formula; space group; system; experimental value; functional; result
BaB2O2F4; P2_1/c; -; -; r²SCAN; net magnetic moment 0.00 μB per atom
coesite-type BeF2; -; -; BeF2 (amorphous): density 1.986 g/cm³ (298 K); HSE; "theoretical least direct gap 10.89 eV; density 2.50 g/cm³; energy above competing phases 14 meV/atom"
PdNa2O2; Immm; -; -; GGA-PBE; formation energy -1.03 eV per atom
Al2ReO3(CN)3; R3; -; -; GGA-PBEsol; formation energy -0.64 eV per atom
U2Ce3O10; Immm; -; -; r2SCAN+U; "density 8.54 g/cm³; energy above competing phases 15 meV/atom; states at Fermi level 0.69 per eV per atom"
pyrite-type MnTe2; -; -; volume 27.89 Å³/atom (diffraction); r²SCAN; volume 28.0 Å³ per atom
Zr2As4O13F2; C2; -; -; r2SCAN+rVV10; net magnetic moment 0.00 μB per atom
Pd7CrC; I4mm; -; -; GGA-PBE; "largest atomic moment 2.82 μB; magnetisation 0.35 T; size of the spin polarisation at Fermi level 29 %; lead of parallel spins over the best other order 31 meV per magnetic atom"
VMnLi2O4; Imma; -; -; r2SCAN+rVV10; net magnetic moment 0.00 μB per atom
AgMg2Ba; Cmcm; -; -; GGA-PBE; bulk modulus 26 GPa
MoAg2O4; Fd-3m; gap: HSE06, wavelength: 589, thickness: 500; -; r2SCAN+rVV10 with independent particles and HSE06's gap, at 589 nm; "refractive index at 589 nm 2.30; birefringence at 589 nm 0.000"
Mn2UGe2; I4/mmm; -; -; r²SCAN; formation energy -0.41 eV per atom
W3As2O12; P31m; -; -; r²SCAN; net magnetic moment 0.00 μB per atom
WO2; P2_1; -; -; r²SCAN; theoretical least direct gap 0.62 eV
PtK2Br6; I4/m; -; PtK2Br6 (Fm-3m): formation enthalpy -1040 kJ/mol (single crystal, 298 K); r2SCAN+rVV10; formation energy -1.15 eV per atom
Zn2CoSe3·8H2O; P2_1; -; -; r2SCAN+rVV10; volume 11.8 Å³ per atom